Calculated properties

Task: estimate the DFT-PBEsol result for L11 NiCu (R-3m).
Answer: volume 11 Å³/atom

Task: estimate the GFN1-xTB (tight binding) result for trigonal ordered Ge$_{0.75}$Si$_{0.25}$ (P3m1, trigonal).
Answer: volume 24 Å³/atom

Q: What does PET-OMat-S (machine-learned potential) give for trigonal TaSi$_{5}$C$_{6}$ (P3m1, trigonal) (under biaxial strain of +3% in the (0001) plane)?
A: The volume is 12 Å³/atom.

Task: estimate the PET-OMat-S (machine-learned potential) result for tetragonal copper oxide (CuO) (P4$_{2}$/mmc, tetragonal) (uniaxial strain ε = -1% along [100]).
Answer: volume 11 Å³/atom
In experiments on unstrained CuO (C2/c), the volume is 10.11 Å³/atom (diffraction).

Q: What does DFT (LDA) give for Mo2S3Te (P3m1)?
A: The volume is 19 Å³/atom.

Task: estimate the DFT-PBE result for monoclinic strontium magnesium zinc nitride (SrMgZnN$_{2}$) (P2/c, monoclinic).
Answer: volume 14 Å³/atom

Task: estimate the DFT-PBEsol result for B2 MnNi (Pm$\bar{3}$m, cubic).
Answer: volume 12 Å³/atom
As measured, it has a volume of 13.23 Å³/atom (diffraction).

Q: What does DFT (LDA) give for rhombohedral ordered Sc$_{0.5}$In$_{0.5}$N (R$\bar{3}$m, rhombohedral)?
A: The volume is 12 Å³/atom.

Task: estimate the optB88-vdW result for Sb4SeTe5 (R-3m).
Answer: volume 34 Å³/atom

Q: What does DFT-PBEsol give for monoclinic ruthenium cobalt nickel silicide (RuCo$_{3}$NiSi$_{10}$) (Cm, monoclinic) (at a pressure of 12 GPa)?
A: The volume is 12 Å³/atom.

Q: What does rev-vdW-DF2 give for PdBrI (R3m)?
A: The volume is 26 Å³/atom.

Task: estimate the DFT-PBE result for cubic lithium iodide (LiI) (Fm$\bar{3}$m, cubic).
Answer: volume 27 Å³/atom
Experimentally, it has a volume of 27.00 Å³/atom (diffraction).